Simulation summary

crystal; space group; case; measured; method; result
beta1-AlCu3; -; -; -; r2SCAN+D3(BJ)-ATM; near-Fermi-level density of states (DOS, window half-width ≈ 0.4 eV) 0.262 states/eV per atom
SnIrLu(10-10) surface; P-62m; 6.4-Å-thick slab; -; r2SCAN; calculated E_gap 0.00 eV
W3TaS4Se4; Cm; Sb-on-Se substitution (site 1 of 4), doped with 12.5% antimony; -; rev-vdW-DF2; near-Fermi-level density of states (DOS, window half-width ≈ 0.4 eV) 0.274 states/eV per atom
wurtzite InN; P63mc; -; band gap = 0.71 eV (10 K); r2SCANh; "calculated maximum gap around the Fermi energy 0.643 eV; calculated E_gap (HOMO-LUMO) 0.643 eV"